Simulation summary

According to r2SCAN, AgAsS2 in Cc has a magnetization M of 0.00 μB/atom. According to r2SCAN, bismuth cobalt ruthenium oxide (Bi$_{3}$CoRu$_{3}$O$_{13}$) in No. 8 has a formation enthalpy of -1.20 eV per atom. According to r2SCAN+rVV10, Th$_{2}$O$_{3}$I$_{2}$ in No. 164 has a cell volume per atom of 23.5 Å^3/atom. At the PBE level, UPd2Si2 in I4/mmm shows a cell volume per atom of 17.0 Å^3/atom. Measurements on it find a volume of 17.67 Å³/atom (diffraction). According to r2SCAN, cesium rubidium platinum arsenide (CsRbPtAs$_{2}$) in No. 87 has a calculated VBM–CBM gap of 0.93 eV. According to r2SCAN+rVV10, cesium silver chromium selenide (Cs$_{2}$Ag$_{2}$CrSe$_{4}$) in No. 72 (remark: the magnetic order is undecided) has a magnetization M of 0.22 μB/atom. According to r2SCAN+U, pyrochlore NiF$_{3}$ has a maximum on-site magnetic moment of 1.11 Bohr magnetons, a magnetization of 0.19 T, an absolute spin polarisation at the Fermi level of 100 % and an energetic preference for ferromagnetism over the lowest-lying alternative ordering of 74.1 meV per magnetic atom. According to r2SCAN+U, rubidium cobalt fluoride (Rb$_{3}$CoF$_{6}$) in No. 12 has a cell volume per atom of 18.5 Å^3/atom. At the r2SCAN level, K2NiF4-type Sr$_{2}$FeO$_{4}$ (remark: the magnetic order is undecided) shows a maximum on-site magnetic moment of 3.14 Bohr magnetons, a magnetization of 0.49 T, an absolute spin polarisation at the Fermi level of 35 % and an energetic preference for ferromagnetism over the lowest-lying alternative ordering of 1 meV per magnetic atom. Experiment gives it an ordered moment of 3.5 μB (for Fe, the largest in a cycloid that falls to 1.9 μB, at 1.8 K, by neutron diffraction, on a powder). According to the Bethe-Salpeter equation (on r2SCAN's bands), cesium lead bromide (CsPbBr$_{3}$) in No. 59 has a S$_{1}$ exciton binding energy (BSE) of 0.671 eV, an energy of the first bright exciton relative to the lowest singlet exciton of 0.000 meV, a total oscillator strength of the lowest bright exciton of 1.59 per nm³, an oscillator strength of the first bright exciton along its strongest polarization direction of 4.8 per nm³ and a singlet–triplet exchange splitting of the lowest exciton of 262.1 meV. Experiment gives CsPbBr3 (Pnma) an exciton binding energy of 40 meV (bulk, approximate). According to HSE06, calcite-type CrBO$_{3}$ has a cell volume per atom of 8.6 Å^3/atom. In experiments on it, the volume is 8.59 Å³/atom (diffraction). At the the Bethe-Salpeter equation (on r2SCAN's bands) level, lutetium magnesium sulfide (Lu$_{2}$MgS$_{4}$) in No. 62 shows a S$_{1}$ exciton binding energy (BSE) of 0.211 eV, an E(first non-dark singlet) − E(S$_{1}$) of 54 meV and a singlet–triplet exchange splitting of the lowest exciton of 7.9 meV.